Formula  Space group  Case  Method  Remark  Result  measured
fluorine  P2$_{1}$/c, no. 14  -  r2SCAN+D3(BJ)  doubtful: it relaxed to a cell whose proportions differ from the given one's by over 8%  lowest optical-branch frequency at the BZ center (negative for an imaginary mode) 85.34 cm-1  -
B20 manganese monosilicide  P2$_{1}$3, no. 198  -  hybrid DFT (HSE06)  doubtful  lowest optical-branch frequency at the BZ center (negative for an imaginary mode) 151.8 cm-1  -
MgZn3O4  R-3m  at 8 GPa  PET-OMat-S (machine-learned potential)  -  Tr(κ$_{L}$)/3 at 300 K 6.389 W m⁻¹ K⁻¹; phonon thermal conductivity κ$_{ph}$ in the plane normal to c at 300 K 7.130 W m⁻¹ K⁻¹; c-axis κ$_{lat}$ at 300 K 4.908 W m⁻¹ K⁻¹; directionally averaged lattice thermal conductivity at 300 K without isotope scattering 6.492 W m⁻¹ K⁻¹  -
CrVO4-type aluminium phosphate  -  -  DFT-PBEsol  -  volume per atom 9.7 Å³ per atom  AlPO4 (P3121): volume 12.89 Å³/atom (diffraction)